1. Ta5Ga3 (I4/mcm): PET-OMat-S (machine-learned potential) formation energy -0.25 eV per atom; vs measured: formation enthalpy -226.4 kJ/mol (powder, direct synthesis calorimetry at 1373 K)
2. Mg2Pd6B (Fm-3m): GGA-PBEsol formation energy -0.61 eV per atom
3. Zr12O3N (P312): GGA-PBEsol formation energy -1.35 eV per atom
4. V3Mo3Al (P-1): r²SCAN formation energy -0.15 eV per atom
5. ordered Rb0.4Na0.6Br (C2/m): HSE06 formation energy -1.80 eV per atom
6. SbNS (P2_1/c): r2SCAN+D3(BJ) (remark: doubtful: it includes the strain energy of another functional's geometry) formation energy -0.13 eV per atom
7. MoCS (Cmc21): r2SCAN-L (remark: doubtful: it includes the strain energy of another functional's geometry) formation energy 0.28 eV per atom
8. CrIr5 (P4/mmm): HSE06 (remark: doubtful: it includes the strain energy of another functional's geometry) formation energy 0.13 eV per atom
9. NbMoS4 (Pmmn), two-dimensional crystal, 1 layer thick: HSE06+D3(BJ) (remark: doubtful: it includes the strain energy of another functional's geometry) formation energy -0.99 eV per atom
10. Mg2Pb2Se3Te (P1): HSE06 formation energy -0.87 eV per atom
11. Zr6CO2 (P-31m): GGA-PBEsol formation energy -1.48 eV per atom
12. Zr4Pt2NiPd (Pm): SevenNet-l3i5 (machine-learned potential) formation energy -0.83 eV per atom
13. Sn2PtS6 (C2/m), two-dimensional crystal, 1 layer thick: r2SCAN+D3(BJ) formation energy -0.50 eV per atom
14. RuCo4Cu4 (I4/mmm): PET-OMat-S (machine-learned potential) formation energy 0.19 eV per atom
15. Nb3WMo2 (Imma): HSE06 (remark: doubtful: it includes the strain energy of another functional's geometry) formation energy -0.10 eV per atom
16. CdSeO4 (Pmn2_1): LAK (remark: doubtful: it includes the strain energy of another functional's geometry) formation energy -1.11 eV per atom; vs measured: CdSeO4 (phase not stated): formation enthalpy -151.3 kcal/mol (298 K)
17. ordered GaP0.75Sb0.25 (Cm): HSE06 formation energy -0.40 eV per atom
18. ZrCuSi2 (P4/nmm): PET-OMAD-S (machine-learned potential) formation energy -0.62 eV per atom
19. ordered Hg0.5Zn0.5Te (I-42d): MS-B86bl (remark: doubtful: it includes the strain energy of another functional's geometry) formation energy -0.32 eV per atom
20. LiTlCl4 (C2/m): optB86b-vdW (remark: doubtful: it includes the strain energy of another functional's geometry) formation energy -1.23 eV per atom
21. Ni12AlAgCu2 (P-1): GGA-PBEsol (remark: doubtful: it relaxed to a cell whose proportions differ from the given one's by over 8%) formation energy -0.02 eV per atom
22. Ti10Ga6N (P-31m): LDA (remark: doubtful: it includes the strain energy of another functional's geometry) formation energy -0.75 eV per atom
23. Zr4Mn (I4/m): vdW-DF-C09 (remark: doubtful: it includes the strain energy of another functional's geometry) formation energy -0.02 eV per atom
24. MnFePtNi9 (Amm2): GGA-PBEsol formation energy -0.06 eV per atom